Computed values

At the GGA-PBEsol level, wurtzite zinc telluride (P6<sub>3</sub>mc) shows a wavenumber of the lowest-lying optical phonon at the Brillouin zone centre (negative if imaginary) of 42.28 cm^-1, a directionally averaged lattice thermal conductivity κ<sub>L</sub> at room temperature of 17.63 W/(m K), an in-plane (⊥ c) lattice thermal conductivity at room temperature of 17.52 W/(m K), a phonon thermal conductivity along the c-axis at room temperature of 17.87 W/(m K) and a direction-averaged lattice contribution to the thermal conductivity at room temperature with every element isotopically pure of 18.29 W/(m K). Experiment gives ZnTe (F-43m) a thermal conductivity of 0.18 W/(cm K) (300 K, lattice part). Experiment gives ZnTe (cubic, F-43m) a thermal conductivity of 0.18 W/(cm K) (300 K).
At the r2SCAN+SOC level, SrAgCuSi<sub>2</sub> (I-4m2) shows a calculated energy band gap of 0.00 eV.
At the MS0 level, SnS (stannous sulfide) (Cmc2<sub>1</sub>) (-4.5% equibiaxial strain in (001), other strain components zero) shows a calculated lowest direct bandgap of 1.138 eV. Experimentally, unstrained SnS (alpha-SnS, orthorhombic Pnma) has a smallest direct gap of 1.3 eV (single crystal, 300 K, spectroscopic ellipsometry).
According to r²SCAN, ScIn2Ga2N5 (Imm2) has a conduction-band effective mass of 0.17 mₑ.
According to r²SCAN, HfTeSe (C2/m) (under biaxial strain of -1.5% in the (100) plane) has a density of states N(E) averaged over approximately E<sub>F</sub> ± 0.2 eV of 0.085 states/eV per atom.
At the r²SCAN level, Cs2SiH6 (Fm-3m) shows a directional harmonic mean hole mass ⟨1/m<sub>h</sub>*⟩⁻¹ of 2.117 mₑ.
At the GGA-PBEsol level, Mg<sub>3</sub>CdTe<sub>3</sub>S (R3m) shows a directional harmonic mean hole mass ⟨1/m<sub>h</sub>*⟩⁻¹ of 0.373 mₑ, a G<sub>H</sub> of 13.17 GPa, an aggregate Young's modulus Y (VRH) of 35.69 GPa, a largest normal-mode wavenumber at the simulation cell's Brillouin-zone center of 298.7 cm^-1, an energy of mixing ΔE<sub>mix</sub> (reference states: Mg<sub>3</sub>CdTe<sub>4</sub> and Mg<sub>3</sub>CdS<sub>4</sub>, both in space group P-43m) of 27.22 meV atom⁻¹ and a Poisson's ratio (Hill) of 0.355.
At the EAM (force field) level, gamma titanium monoaluminide (shear strain of +1.2% between the [001] and [110] directions) shows a wavenumber of the lowest-lying optical phonon at the Brillouin zone centre (negative if imaginary) of 271.3 cm^-1.
According to HSE, CsLuSTe (R3m) (in the CsLaSTe lattice) has a calculated lowest direct bandgap of 2.658 eV.
At the GGA-PBEsol level, NaInCl<sub>4</sub> (sodium tetrachloroindate) (I-4) shows an ε<sub>∞</sub> (isotropic average) of 2.430, a direction-averaged n(0) of 1.559 and a birefringence Δn (n<sub>e</sub> − n<sub>o</sub>) of -0.022.
According to optPBE-vdW, MoAl<sub>2</sub> (Pmmn) has a density of states N(E) averaged over approximately E<sub>F</sub> ± 0.2 eV of 0.350 states/eV per atom.
According to r²SCAN, Mg<sub>3</sub>ZnSe<sub>4</sub> (P-43m) has a crystal density of 3.727 g/cm3, an avg. NN distance r<sub>NN</sub> of 2.511 Å, an a-axis length of 5.871 Å and a mean Mg-site bond distance (CN = 4) of 2.564 Å.
According to r²SCAN, In<sub>4</sub>NAs<sub>3</sub> (P3m1) (at 1.5 GPa) has a density of states N(E) averaged over approximately E<sub>F</sub> ± 0.2 eV of 0.072 states/eV per atom.
At the GGA-PBEsol level, CaAuAs (P-6m2) shows a Debye temperature (elastic) of 223.4 K.
At the PET-OMat-S (machine-learned potential) level, SrAgAsO<sub>4</sub> (Cmcm) shows a wavenumber of the lowest-lying optical phonon at the Brillouin zone centre (negative if imaginary) of 34.41 cm^-1.
At the r²SCAN level, PtCu (P4/mmm) (in the PtPd lattice) shows a phonon-limited in-plane resistivity ρ<sub>ab</sub> at room temperature of 10.05 micro-ohm cm, a phonon-induced electrical resistivity in the c direction at room temperature of 15.19 micro-ohm cm, an electron-phonon coupling strength λ of 0.416 and an electron mean free path at room temperature of 8.661 nm.